First-principles data

1. tetragonal CaCu2SnSe4 (calcium copper tin selenide) in #82, copper-site cobalt (site 1 of 2), 1/8 substitution: PW91 total spin moment per cell 2.078 μB, maximum local spin moment 1.827 μB
2. HfZr4C2N3 in Cm: r2SCAN+rVV10 near-Fermi-level density of states (DOS, window half-width ≈ 0.4 eV) 0.242 states/eV per atom
3. alpha-NaFeO2 (11-20) surface in #166, 4.6 Å thin film: PBE (remark: not the ground state) surface energy σ 0.66 J m-2
4. TaMo3N4 (tantalum molybdenum nitride), (10-10) surface slab, ~7 Å thick, outermost N replaced by As: LDA workfunction 5.27 eV
5. orthorhombic ordered Ga0.5Al0.5N (100) surface in #31, 6.3 Å thin film: HSE06@PBE computed minimum vertical band gap 3.440 eV
6. cubic intermetallic CrW3 in #225: PBE (remark: doubtful) alloy formation energy referenced to the Im-3m phases of chromium and tungsten 56.11 meV per atom
7. orthorhombic MnCoP (manganese cobalt phosphide) in #62: PBEsol unit-cell parameter a 5.771 Å, lattice parameter b 3.412 Å, unit cell dimension c 6.592 Å; vs observed: a = 5.96, b = 3.49, c = 6.717 Å (diffraction, on the paper's own axes)
8. GeSi5 in Imm2, neutral Ge interstitial, 30-atom cell: r2SCAN maximum host-atom displacement Δr_max 0.174 Å
9. CsCl-type RuSi (110) surface, 12.4 Å thin film: PBE (remark: doubtful: it includes the strain energy of another functional's geometry) surface energy σ 1.58 J m-2
10. rhombohedral ordered PbSe0.2Te0.8 (11-20) surface in #166, 4.5 Å thin film: r2SCAN+rVV10 conduction band minimum below the vacuum level 3.51 eV
11. cubic ordered BaTe0.25S0.75 in #221: GLLB-SC hole effective mass mh* harmonically averaged over directions 0.468 m₀
12. trigonal Ru3AlSi2 (ruthenium aluminum silicide) in #164: PBEsol theoretical density 8.572 g/cm3, mean nearest-neighbour (NN) spacing 2.506 Å, unit-cell parameter a 4.129 Å, unit cell dimension c 5.069 Å, average distance from Al to its 8 nearest neighbors 2.546 Å, average distance from Si to its 8 nearest neighbors 2.524 Å
13. MgTe (magnesium telluride), (10-10) surface slab, ~12 Å thick, outermost Te replaced by S: PBE mean nearest-neighbour (NN) spacing 2.605 Å, thickness between the outermost atoms 8.371 Å, substituent–host NN distance in the slab 2.356 Å
14. rhombohedral CdCl2 (cadmium chloride) in #166, free-standing 2D crystal, 1L: HSE06@PBE E_vac − E_VBM 8.96 eV
15. tetragonal As1 Ba1 Cu2 P1 in #107, arsenic-site tin, 1/5 substitution: PBEsol substitution energy E_sub 0.60 eV
16. LaOBiS2 in P4/nmm, sheet, 1 layer: PBE+D3(BJ) mean nearest-neighbour (NN) spacing 2.511 Å, thickness between the outermost atoms 10.93 Å, unit-cell parameter a 4.011 Å